Computed values

Ge3Si4C5 (space group P3m1, #156) by GGA-PBEsol → mean atomic volume 12 A^3/atom
Cd2OSe (space group P4/nmm, #129) by r²SCAN → mean atomic volume 19 A^3/atom
C15H7Cl2N4O2 (space group P2_1/c, #14), at a pressure of 1 GPa by HSE06+D3(BJ) → mean atomic volume 11 A^3/atom; vs observed: C15H7Cl2N4O2 (P21/c) at ambient pressure: volume = 11.85 Å³/atom (293 K, diffraction)
Pt3Se4Te2 (space group Cm, #8), at a pressure of 6 GPa by r2SCAN+D3(BJ) → mean atomic volume 20 A^3/atom
titanium oxide (Ti4O5) (space group I4/m, #87), biaxially strained by +2% in the (100) plane by GFN1-xTB (tight binding) → mean atomic volume 10 A^3/atom
Zn4Cd2S5Te (space group P3, #143), biaxially strained by -1.5% in the (0001) plane by Stillinger-Weber (force field) → mean atomic volume 22 A^3/atom
Tl2RhCl2Br4 (space group C2/m) by GGA-PBEsol → mean atomic volume 26 A^3/atom
zirconium silicide (Zr5Si4) (space group R-3m, #166), biaxially strained by +0.75% in the (0001) plane by PET-OMAD-S (machine-learned potential) → mean atomic volume 20 A^3/atom
strontium orthogermanate (space group P2_1/c, #14) by MACE-MPA-0 (machine-learned potential) → mean atomic volume 15 A^3/atom
SrMg5Sn2O (space group Cm) by MACE-MPA-0 (machine-learned potential) → mean atomic volume 22 A^3/atom
Ni6In2SnSb (space group P-6m2) by GGA-PBEsol → mean atomic volume 15 A^3/atom
intermetallic CoFe6 (space group R-3m, #166) by GGA-PBEsol → mean atomic volume 10 A^3/atom